Simulation summary

a ZrIr2Si(0 0 1) slab (Cmcm, No. 63) (film thickness 13.8 Å) was studied in PET-MAD-S 1.6 (machine-learned potential), where its surface energy equals 2.94 J m-2.
Within r²SCAN, Hf replacing Nb in LaNbO4 (I4_1/a, No. 88) (12.5% Hf substitution) is found to have a calculated max. energy gap near EF of 4.490 eV and a calculated gap between the highest occupied and lowest unoccupied levels of 0.000 eV. Experimentally, undoped LaNbO4 (monoclinic fergusonite, C2/c) has a band gap of 4.35 eV (powder, UV-vis diffuse reflectance).